Calculated properties

With evGW0@r²SCAN, we obtain for Rb$_{2}$SF$_{4}$Cl$_{2}$ [I4/m, No. 87] a theoretical smallest direct gap of 5.004 eV. With MACE-MPA-0 (machine-learned potential), we obtain for ScPdSi [P$\bar{6}$2m, No. 189] a shear modulus (Hill average) of 66.27 GPa, a Young's modulus (Hill average) of 168.3 GPa, an elastic constant C11 of 199.9 GPa, an elastic constant C12 of 68.13 GPa, an elastic constant C13 of 96.12 GPa and an elastic constant C33 of 176.2 GPa. Calculations on Cd3ZnS3Te [Pm] (-1% biaxial strain in the (010) plane) with hybrid DFT (HSE06) yield a volume of 26.0 Å³ per atom. Calculations on Na2PbSe2 [P-3m1] with PET-OMAD-S (machine-learned potential) yield an elastic constant C44 of 21.47 GPa, a Poisson's ratio (Hill average) of 0.281, a longitudinal speed of sound in a polycrystal of 3.301 km/s, a transverse speed of sound in a polycrystal of 1.823 km/s and an elastic Debye temperature of 201.8 K. Calculations on Hf$_{3}$Ti$_{3}$Fe$_{4}$Ni$_{2}$ [I4/mmm, No. 139] with PET-OMat-S (machine-learned potential) yield a formation energy of -0.35 eV per atom. Calculations on WTiNb2C4 [Pmm2] (lattice fixed to that of WTiMo2C4) with hybrid DFT (HSE06) yield a theoretical band gap of 0.00 eV. Calculations on Zr$_{3}$Te [P4/mmm, No. 123] with r²SCAN+rVV10 yield a density of states within about 0.2 eV of the Fermi level of 1.150 states/eV per atom. Calculations on Cd$_{4}$S$_{2}$SeTe [Cm, No. 8] with optB88-vdW (remark: doubtful: the gap is so narrow that the bands may be inverted) yield an electron effective mass of 0.06 electron masses. With hybrid DFT (HSE06), we obtain for SrIrFeB2 [I-4m2] (remark: doubtful; without LO-TO splitting) a highest zone-center phonon of 597 cm⁻¹. With r²SCAN+D3(BJ), we obtain for SnSSe [P3m1] a volume of 24.6 Å³ per atom. With hybrid DFT (HSE06), we obtain for In$_{2}$Al$_{2}$NP$_{3}$ [Pmm2, No. 25] (+1.5% [010] uniaxial strain) a lowest optical phonon at the zone centre (negative if imaginary) of 72.62 cm⁻¹. Calculations on HfZrS3Se [Pm] (+2% uniaxial strain along [001], other dimensions held) with GLLB-SC yield a theoretical smallest direct gap of 1.917 eV. With DFT-PBEsol, we obtain for Ca$_{2}$TaNO$_{3}$ [Cmcm, No. 63] (remark: doubtful) a mean electronic relative permittivity of 5.789 and a long-wavelength refractive index (mean over directions) of 2.406. Calculations on CdAl2S4 [P-42m] with DFT-PBEsol yield a volume of 22.0 Å³ per atom. Experimentally, CdAl2S4 (I-4) has a volume of 22.82 Å³/atom (diffraction). With DFT-PBEsol, we obtain for Pd [Fm-3m] (+1.6% uniaxial strain along [111], other dimensions held) a phonon-limited resistivity at 300 K of 8.5 μΩ cm. In experiments on unstrained Pd (fcc, Fm-3m), the resistivity is 10.5 μΩ cm (295 K). With DFT-PBEsol, we obtain for ordered WSi$_{0.5}$Ge$_{1.5}$ [C2, No. 5] a formation energy of 0.02 eV per atom. With DFT-PBEsol, we obtain for yttrium orthoaluminate [R$\bar{3}$, No. 148] a formation energy of -3.25 eV per atom. In the lab, YAlO3 (perovskite, Pnma) shows a formation enthalpy of -1813.4 kJ/mol (298 K). With DFT-PBEsol, we obtain for Zr$_{2}$ZnN [R$\bar{3}$m, No. 166] a density of states within about 0.2 eV of the Fermi level of 0.592 states/eV per atom, a mean Fermi velocity of 3.321 10⁵ m/s, a shear modulus (Hill average) of 58.92 GPa, a Young's modulus (Hill average) of 154.3 GPa, an elastic constant C11 of 268.3 GPa and an elastic constant C12 of 65.94 GPa. Calculations on NaCu$_{2}$VSe$_{4}$ [P$\bar{4}$2m, No. 111] with DFT-PBEsol yield a theoretical smallest direct gap of 0.914 eV. With hybrid DFT (HSE06), we obtain for Ti$_{4}$N$_{3}$ [R$\bar{3}$m, No. 166] a density of states within about 0.2 eV of the Fermi level of 0.340 states/eV per atom. With r²SCAN+D4, we obtain for Ca$_{2}$Zn$_{3}$ [Immm, No. 71] (remark: doubtful: it includes the strain energy of another functional's geometry) a formation energy of -0.26 eV per atom. Calculations on NiPtBi$_{2}$ [P$\bar{3}$m1, No. 164] with hybrid DFT (HSE06) yield a formation energy of -0.22 eV per atom. Calculations on Y2S3 [C2/c] (on the lattice of Sc2S3) with AM05 yield a theoretical smallest direct gap of 1.077 eV. As measured, unstrained Y2S3 (monoclinic, P21/m) has a band gap of 2.58 eV. With r²SCAN+SOC, we obtain for LaZnAl [Imma, No. 74] a volume of 21.6 Å³ per atom. Calculations on VMoC$_{2}$ [R3m, No. 160] (lattice parameters set to TiMoC$_{2}$ values) with DFT-PBEsol yield a theoretical band gap of 0.00 eV. With hybrid DFT (HSE06), we obtain for MgSnPAs [Cc, No. 9] a volume of 26.3 Å³ per atom. Calculations on VZn$_{3}$ [Pm$\bar{3}$m, No. 221] with DFT (r2SCAN) yield a density of states within about 0.2 eV of the Fermi level of 0.456 states/eV per atom and a mean Fermi velocity of 3.916 10⁵ m/s. Calculations on Ruddlesden-Popper barium orthostannate (-0.5% [001] uniaxial strain) with DFT-PBEsol yield a volume of 16.3 Å³ per atom. Experiment gives unstrained Ba2SnO4 (I4/mmm) a volume of 16.17 Å³/atom (diffraction). Calculations on Cs$_{4}$AsI [R$\bar{3}$m, No. 166] with hybrid DFT (HSE06) yield a theoretical band gap of 0.38 eV. With DFT-PBEsol, we obtain for diniobium carbide [Pnnm, No. 58] a volume of 13.7 Å³ per atom. With DFT (r2SCAN), we obtain for GeSe2 [I-42d] (+3% biaxial strain in the (110) plane) a volume of 29.1 Å³ per atom. Calculations on gadolinium pyrosilicate [C2/m, No. 12] ((100) in-plane biaxial strain of +1.5%, no out-of-plane cell relaxation) with DFT (r2SCAN) yield a lowest optical phonon at the zone centre (negative if imaginary) of 78.86 cm⁻¹.